We ran vdW-DF3-opt2 on tetragonal Na2CsNbO4 (I-42m, #121) and found that its lowest zone-center optical phonon frequency (negative if imaginary) is 91.85 cm-1. When monoclinic AlAsSe3 (C2/m, #12) is calculated with r2SCAN+D3(BJ), the formation enthalpy is -0.48 eV per atom. When trigonal ordered Rb0.5K0.5ZnAs (P-3m1, #164) is calculated with DFT-LDA, the lowest zone-center optical phonon frequency (negative if imaginary) is 56.84 cm-1. We ran HSE06 hybrid DFT on tetragonal AuInSb2 (P4mm, #99) (remark: without LO-TO splitting) and found that its ω_max(Γ) is 109 cm-1. When monoclinic TeO2 (C2, #5) (+3% biaxial strain parallel to (100), zero out-of-plane strain) is calculated with r2SCAN meta-GGA, the E_strain is 6.945 meV/atom and the average in-plane normal stress (+ tensile, − compressive) is 2.145 GPa. When MoRh2Al (I4/mmm) is calculated with MACE-MPA-0 (machine-learned potential), the mean atomic volume is 14.3 A^3/atom. When monoclinic SbNO (Cc, #9) is calculated with DD-r2SCANH, the calculated band gap is 3.69 eV. We ran PET-MAD-S 1.6 (machine-learned potential) on scheelite-type CaMoO4 and found that its mean atomic volume is 13.0 A^3/atom. In the lab, CaMoO4 (I41/a) shows a volume of 12.99 Å³/atom (298 K, diffraction). We ran DFT (PBEsol) on orthorhombic Ba2As2O7 (Imma, #74) and found that its harmonic mean of the directional hole effective masses is 1.365 m0, its Voigt–Reuss–Hill shear modulus is 75.90 GPa, its Young's modulus E in the Hill approximation is 192.5 GPa, its maximum zone-centre vibrational frequency of the computational cell is 770.4 cm-1, its VRH Poisson's ratio is 0.268 and its vL (polycrystal) is 6.215 km s⁻¹. When rhombohedral CrIr3 (R-3m, #166) is calculated with r2SCAN meta-GGA, the calculated band gap is 0.00 eV. We ran rVV10 on orthorhombic Y4Se3SCl4 (Fmm2, #42) (+0.75% [100]/[001] shear strain) (remark: without LO-TO splitting) and found that its ω_max(Γ) is 271 cm-1. When tetragonal SrAuCuGe2 (I-4m2, #119) is calculated with DFT-LDA, the mean atomic volume is 19.0 A^3/atom.